MgSiAs2 (space group Cm)
functional: HSE06 hybrid DFT
calculated E_g (direct): 0.763 eV
reciprocal of the direction-averaged inverse hole effective mass: 0.553 mₑ
expt.: MgSiAs2 (I-42d): band gap = 1.83 eV

monoclinic MgZn3Se4 (space group Pm, no. 6)
functional: GW (G0W0 from HSE06)
calculated E_g (direct): 3.225 eV

tetragonal Al2SSe2 (space group I4_1md, no. 109), lattice parameters set to Ga2SSe2 values
functional: HSE06 hybrid DFT
calculated E_g (direct): 3.628 eV

1T-HfS2 (space group P-3m1), -0.75% uniaxial strain along [11-20]
functional: r2SCANh
calculated E_g (direct): 2.809 eV

monoclinic aluminium phosphate (AlPO4) (space group P2_1, no. 4), (001)-plane biaxial strain: +1.2%
functional: HISS
calculated E_g (direct): 8.281 eV

defect chalcopyrite cadmium thiogallate (space group I-4, no. 82)
functional: HISS
calculated E_g (direct): 3.882 eV
expt.: smallest direct gap = 3.25 eV (thiogallate, 300 K, forbidden transition, optical)

cadmium germanium phosphide chalcopyrite
functional: r2SCAN+D3(BJ)
calculated E_g (direct): 1.226 eV
expt.: band gap = 1.8 eV

HfV2O4 (space group I41/amd)
functional: HISS
calculated E_g (direct): 4.652 eV
highest spin moment of any atom: 2.331 μ_B

Si4C3Ge (space group I-42m)
functional: r2SCAN meta-GGA
calculated E_g (direct): 0.399 eV

tetragonal SnGeSi4 (space group I-4m2, no. 119)
functional: HSE06 hybrid DFT
calculated E_g (direct): 0.862 eV

rhombohedral Sn2AlTaO6 (space group R-3, no. 148)
functional: r2SCAN meta-GGA
calculated E_g (direct): 2.209 eV

rhombohedral KLi6PO6 (space group R-3m, no. 166)
functional: DFT (PBEsol)
calculated E_g (direct): 3.935 eV

cubic lithia (Li2O) (space group Fm-3m, no. 225), [001] axis strained uniaxially by +4.5%
functional: r2SCAN meta-GGA
calculated E_g (direct): 5.854 eV

tetragonal Ga3AlP4 (space group P-4m2, no. 115), (001)-plane biaxial strain: -0.75%
functional: DD-r2SCANH
calculated E_g (direct): 2.403 eV

Pb7Se4Te3 (space group R3m)
functional: DFT (PBEsol)
calculated E_g (direct): 0.381 eV

tetragonal sodium niobium oxide (NaNbO3) (space group P4mm, no. 99)
functional: HSE06 hybrid DFT
calculated E_g (direct): 4.080 eV
median energy of optical transitions: 7.951 eV
expt.: NaNbO3 (Pbcm): smallest direct gap = 4.45 eV (295 K, spectroscopic ellipsometry)

rhombohedral MgSc2SnO6 (space group R3, no. 146), at a pressure of 8 GPa
functional: HSE06 hybrid DFT
calculated E_g (direct): 5.900 eV

tetragonal potassium lanthanum fluoride (KLaF4) (space group P4/mmm, no. 123)
functional: RS-DDH
calculated E_g (direct): 11.77 eV

trigonal Ge3Ga3Sb3SeS2 (space group P31m, no. 157), [11-20] axis strained uniaxially by +2%
functional: HISS
calculated E_g (direct): 1.019 eV

Cd3ZnTe3S (space group Pmm2), -1% uniaxial strain along [001]
functional: DD-RSH-CAM+SOC
calculated E_g (direct): 1.418 eV

BeZnS2 (space group P-4m2), +1.5% biaxial strain in the (001) plane
functional: HSE06 hybrid DFT
calculated E_g (direct): 4.179 eV

hexagonal ScInS2 (space group P6_3/mmc, no. 194)
functional: DFT (PBEsol)
calculated E_g (direct): 1.205 eV

Ba2ZnSeO6 (space group Fm-3m), +2.4% biaxial strain in the (001) plane, other dimensions held
functional: B1WC
calculated E_g (direct): 0.949 eV
strain-induced change in total energy: 11.28 meV atom⁻¹
direction-averaged in-plane stress σ_ip (positive for tension): 5.943 GPa

tetragonal indium niobate (InNbO4) (space group I4_1md, no. 109)
functional: HSE06 hybrid DFT
calculated E_g (direct): 3.746 eV